Calculated properties

LaLuCu2O2Te2 (P4mm) by B1WC => volume 18.7 Å³ per atom
ordered Zr<sub>0.5</sub>Ti<sub>0.5</sub>N (Pmma) by SevenNet-0 (machine-learned potential) => volume 11.1 Å³ per atom
strontium lithium antimonide (SrLiSb) (P-6m2) by HSE06 hybrid DFT => volume 28.7 Å³ per atom [lab value: SrLiSb (Pnma): volume 27.29 Å³/atom (diffraction)]
hcp Fe (P63/mmc), +1.5% biaxial strain in the (11-20) plane by EAM (force field) => volume 12.4 Å³ per atom [lab value: unstrained Fe (Im-3m): volume 11.70 Å³/atom (8 K, diffraction)]
wurtzite CdS (P63mc), +1.5% biaxial strain in the (0001) plane by DFT (PBEsol) => volume 25.1 Å³ per atom [lab value: unstrained CdS (P63mc): volume 25.12 Å³/atom (diffraction)]
TiCu2Al (Fm-3m), -0.8% biaxial strain in the (001) plane by HSE06 hybrid DFT => volume 13.5 Å³ per atom [lab value: unstrained TiCu2Al (Fm-3m): volume 13.66 Å³/atom (diffraction)]
Ti-Co-Pt compound TiCo<sub>4</sub>Pt (F-43m) by DFT (PBEsol) => volume 11.9 Å³ per atom
ZnSn<sub>3</sub>SSe<sub>3</sub> (R3m) by DFT-LDA => volume 23.0 Å³ per atom
Pt5In (P-62m) by r2SCAN meta-GGA => volume 16.0 Å³ per atom
KRbI2BrCl (P1) by HISS => volume 42.6 Å³ per atom
MgB<sub>2</sub>SeS<sub>3</sub> (Cm), +1.5% biaxial strain in the (100) plane by DFT-LDA => volume 17.3 Å³ per atom
MgHgTe2 (P-4m2) by PET-OMat-S (machine-learned potential) => volume 35.6 Å³ per atom
yttrium molybdenum boride (YMo<sub>2</sub>B<sub>6</sub>) (P6/mmm) by MACE-MPA-0 (machine-learned potential) => volume 9.7 Å³ per atom
LiIrO2 (P-3m1) by r2SCAN meta-GGA => volume 10.3 Å³ per atom
RuRbKS<sub>2</sub>Cl<sub>4</sub> (I-4m2) by r2SCAN meta-GGA => volume 25.9 Å³ per atom
ordered ScIn<sub>0.5</sub>Ga<sub>0.5</sub>O<sub>3</sub> (P-3m1), -1% uniaxial strain along [0001] by r2SCAN meta-GGA => volume 12.2 Å³ per atom